r²SCAN+U gives the bismuth nickel titanium oxide Bi2NiTiO6 (R3, #146) a formation energy of -1.92 eV/atom.

the Bethe-Salpeter equation (on r²SCAN's bands, from G0W0's gap) predicts that sodium tetrathiovanadate (I-43m, #217) (gap: G0W0) has a calculated lowest dipole-allowed excitonic transition energy (using the G_0W_0 gap) of 1.99 eV.

HSE06 gives monoclinic silver(I) carbonate a calculated smallest direct band-gap energy Eg,dir of 2.81 eV, a D_calc of 5.57 g cm⁻³ and an energy relative to competing phases of -66 meV/atom. When Ag2CO3 (P21/m) is measured, the density is 6.077 g/cm³ (monoclinic, 293 K).

r2SCAN gives the titanium ruthenium hydride TiRuH3 (Cmcm, #63) a magnetic moment per atom of 0.00 μB per atom.

r²SCAN+rVV10 gives Ba2SrBiN (Amm2) a magnetic moment per atom of 0.00 μB per atom.

r2SCAN predicts that RhF3 (R-3c) has a magnetic moment per atom of 0.00 μB per atom.

r²SCAN+D3 gives Cl (Cmce) a V/N of 26.4 Å³ per atom. Measurements on it find a volume of 28.35 Å³/atom (100 K, diffraction).

r2SCAN gives Mg3Pd4Tl intermetallic (Im-3m, #229) a V/N of 16.5 Å³ per atom.

r2SCAN predicts that o'-diphosphorus pentoxide (Pnma, #62) has a static k value of 5.5.

r²SCAN+rVV10 predicts that the silver magnesium iodide Ag2MgI4 (I-42m, #121) has a formation energy of -0.64 eV/atom.

r²SCAN, of the electrons alone, at long wavelengths gives NbO5As (P4/n, #85) a refractive index of 2.017 and a birefringence magnitude of 0.056.

r2SCAN gives ZrAs (Fm-3m) a D_calc of 6.79 g cm⁻³, an energy relative to competing phases of 67 meV/atom and a Fermi-level density of states of 0.51 per eV per atom.

r2SCAN gives the potassium niobium molybdenum oxide KNbMoO6 (P1, #1) a formation energy of -2.49 eV/atom.

r²SCAN+U, of the electrons alone predicts that tungsten(VI) oxide (R3c, #161) has a refractive index of 2.290 and a birefringence magnitude of 0.120. Experimentally, WO3 (P21/c) has a refractive index of 2.3 and a size of the birefringence of 0.42 (single crystal, 298 K, maximum birefringence, modified Chaulnes method).

a constant relaxation time in r²SCAN with spin-orbit coupling predicts that the thallium niobium sulfide Tl3NbS4 (I-43m, #217) (temperature: 600, doping: 21) has a Seebeck coefficient at 600 K and an electron concentration of 10²¹ cm⁻³ in the constant relaxation time approximation of -114 uV/K and a Seebeck coefficient at 600 K and a hole concentration of 10²¹ cm⁻³ in the constant relaxation time approximation of 144 uV/K.

r2SCAN gives the tantalum tungsten telluride TaWTe (P4/nmm, #129) a transport spin polarisation Pt (negative for minority spin) of 0.0 %, a smallest principal plasma frequency of 1.49 eV, a largest principal value of the plasma frequency tensor of 4.41 eV, a ρλ product of 18.1 10⁻¹⁶ Ω m², a ρ × λ (best axis) of 13.0 10⁻¹⁶ Ω m² and a resistivity scaling figure of merit ρ0 × λ (worst axis) of 85.1 10⁻¹⁶ Ω m².

r²SCAN+D4 gives germyl chloride (Cmc21, #36) a V/N of 16.1 Å³ per atom.

HSE06 gives the copper niobium fluoride CuNbF6 (R-3, #148) a calculated smallest direct band-gap energy Eg,dir of 1.95 eV.

r²SCAN+rVV10 predicts that SrAg2 intermetallic (Imma, #74) has a D_calc of 6.73 g cm⁻³, an energy relative to competing phases of -45 meV/atom, a cohesive energy of 3.02 eV/atom and a Fermi-level density of states of 0.34 per eV per atom.

HSE06 predicts that KBaBi intermetallic (P63/mmc, #194) has a magnetic moment per atom of 0.00 μB per atom.

r2SCAN gives alpha-strontium uranate an optical permittivity ε_opt of 5.63, a wavenumber of the lowest optical phonon at the Γ point of 126 cm^-1, a highest Γ-point phonon frequency including LO–TO splitting of 751 cm^-1, a lowest polar transverse optical phonon frequency ωTO of 126 cm^-1 and a zero-frequency birefringence of 1.17.

HSE06 gives Li3InN2 (Ia-3) a magnetic moment per atom of 0.00 μB per atom.

HSE06+D3 gives sodium zinc fluoride (Pnma, #62) a magnetic moment per atom of 0.00 μB per atom.

r2SCAN predicts that the lanthanum protactinium oxide LaPa3O9 (P3m1, #156) (remark: without LO-TO splitting) has a maximum zone-center phonon frequency (no LO-TO splitting) of 797 cm^-1.